First-principles data

optB88-vdW predicts that ScNb2Al intermetallic (P4/mmm) (remark: doubtful: the average over energy may be far from the value at the Fermi level itself, and can even change the other way) has a density of states N(E) averaged over approximately EF ± 0.2 eV of 0.770 states/eV per atom.

MACE-MPA-0 (machine-learned potential) gives WNi3Mg2 (P4/mmm) an average volume per atom of 14 Å^3/atom.

MS0 predicts that MoIr intermetallic (Cmmm) has an average volume per atom of 15 Å^3/atom. In experiments on MoIr (Pmma), the volume is 14.64 Å³/atom (diffraction).

DFT-r2SCAN gives the lithium rhodium silicide LiRh6Si4 (P-6m2) a crystallographic density Dx of 7.966 g cm⁻³, an average distance from each atom to its closest neighbor of 2.449 Å, a length of lattice vector a of 6.995 Å, a c-axis length of 3.624 Å and an average distance from the Li site to its 12 nearest neighbors of 2.987 Å.

DFT (LDA) predicts that ordered AlP0.5Sb0.5 (Pmc2_1) (+1.2% [001] uniaxial strain) has an average volume per atom of 24 Å^3/atom.

DD-r²SCANH predicts that Cs2RbRhF6 (R-3) has a computed energy gap of 8.1 eV.

evGW0@PBEsol gives KNaO (P4/nmm) a computed minimum direct band gap of 4.635 eV.

DFT-r2SCAN gives NaGeO6I (P312) (biaxial ε∥ = -1%, (0001) plane) (remark: without LO-TO splitting) a highest-frequency Γ mode without LO–TO splitting of 728 cm⁻¹.

PET-MAD-S 1.6+D3(BJ) (machine-learned potential) gives the sodium yttrium lutetium fluoride NaYLuF7 (Amm2) a ΔEf of -4.1 eV/atom.

BEEF-vdW gives Cd4SnSe5 (Imm2) a hole eff. mass (directional harmonic avg.) of 1.985 m0.

DFT-HSE06 gives the strontium copper oxide SrCu3O4 (Cmmm) (uniaxial ε_[010] = -1.5%, ε⊥ = 0) (remark: doubtful) a largest local spin magnetic moment μ_spin of 0.648 Bohr magnetons.

DFT-r2SCAN gives the yttrium platinum telluride Y2PtTe (R-3m) a wavenumber of the lowest-lying optical phonon at the Brillouin zone centre (negative if imaginary) of 89.36 cm⁻¹, a phonon-limited basal-plane resistivity at room temperature of 78.59 μΩ·cm, an e-ph resistivity at room temperature (I ∥ c) of 58.53 μΩ·cm, a λ of 0.570 and an electron mean free path λ (300 K) of 4.661 nm.